First-principles data

PBE predicts that orthorhombic In₂AlYN₄ in Cmmm, orthorhombic has an average volume per atom of 12.3 Å³ per atom. LDA predicts that tetragonal LaC₂ has an average volume per atom of 16.2 Å³ per atom. When it is measured, the volume is 16.95 Å³/atom (diffraction). PBE+D3(BJ) predicts that CdI2-type HfS₂ has an average volume per atom of 21.6 Å³ per atom. LDA predicts that B1 HfN has an average volume per atom of 11.2 Å³ per atom. In the lab, it shows a volume of 11.53 Å³/atom (diffraction). PET-OMAD-S (machine-learned potential) gives IrPt3 in Pm-3m an average volume per atom of 14.8 Å³ per atom. PBE gives rhombohedral GaAlIn₂O₆ in R3, rhombohedral an average volume per atom of 11.3 Å³ per atom. PBEsol gives YScIn2N4 in R-3m an average volume per atom of 12.6 Å³ per atom. PET-OMAD-S (machine-learned potential) predicts that CSi3 in R3m has an average volume per atom of 14.5 Å³ per atom.